Computed values

compound & space group & system & functional & volume per atom [Å³ per atom] & experiment \\
\hline
FeIr$_4$ & R$\bar{3}$m, no. 166 & - & DFT-PBEsol & 14 & - \\
ScInNb$_2$S$_8$ & P2, no. 3 & - & DFT-r2SCAN & 22 & - \\
Ag$_4$SnSb & P4/mmm, no. 123 & - & r2SCAN+SOC & 20 & - \\
AgGaGeSe$_4$ & I$\bar{4}$, no. 82 & -1.2% uniaxial deformation along [100] & DFT-HSE06 & 26 & - \\
Sb$_2$Se$_2$Te & R$\bar{3}$m, no. 166 & - & r2SCAN+rVV10 & 29 & Sb2Se2Te (R3m): volume = 28.79 Å³/atom (diffraction) \\
Ba3Lu2O7 & I4/mmm & at 12 GPa & PET-MAD-S 1.6 (machine-learned potential) & 15 & - \\
Cd$_3$Hg$_2$Zn$_3$S$_8$ & P3m1, no. 156 & - & DFT-PBEsol & 23 & - \\
Hf$_2$PdSi$_2$ & Immm, no. 71 & P = 1.5 GPa & DFT-HSE06 & 16 & - \\
CoPt$_2$NiSi$_2$ & R3m, no. 160 & +1.5% isotropic strain within the (0001) plane & DFT (LDA) & 13 & - \\
Al$_4$NAs$_2$Sb & I$\bar{4}$, no. 82 & - & DFT-HSE06 & 20 & - \\
TiRh$_5$ & Cmmm, no. 65 & P = 10 GPa & DFT-PBEsol & 13 & - \\
HfTi$_4$S$_4$Se$_6$ & P3m1, no. 156 & -2.4% uniaxial deformation along [1$\bar{1}$00] & rVV10 & 22 & - \\